Computed values

- Ag3Al5S9 in P1: r2SCAN density 3.39 g/cm³, energy above competing phases 53 meV/atom, cohesive energy 4.08 eV/atom
- CaO in P63/mmc: HSE06 volume 13.9 Å³/atom [expt.: CaO (Fm-3m): volume = 13.97 Å³/atom (293 K, diffraction)]
- TlSn30TcSe32 in P1: r2SCAN+rVV10 volume 27.0 Å³/atom
- Co2Ni2Cu5C in P3m1: r2SCAN density 8.64 g/cm³, energy above competing phases 80 meV/atom, cohesive energy 4.51 eV/atom, states at Fermi level 0.53 per eV per atom
- CoRu3 in P63/mmc: r2SCAN magnetic moment 0.00 μB/atom
- Zn3GaOF7 in Imm2: HSE06 magnetic moment 0.00 μB/atom
- CsLa3Ir3Si10 in Cmcm: r2SCAN density 6.23 g/cm³, energy above competing phases 110 meV/atom, cohesive energy 5.43 eV/atom, states at Fermi level 0.28 per eV per atom
- Al2N3H3 in Cmc21: r2SCAN density 2.33 g/cm³, energy above competing phases 34 meV/atom, cohesive energy 4.52 eV/atom
- CsK2 in Fd-3m: PBEsol computed band gap 0.00 eV
- ordered Ba0.5Sr0.5HfO3 in Fm-3m: r2SCAN computed band gap 4.28 eV
- As6S5 in P1: HSE06 computed band gap 2.17 eV
- wurtz-stannite Ag2CdSiS4: r2SCAN+rVV10 magnetic moment 0.00 μB/atom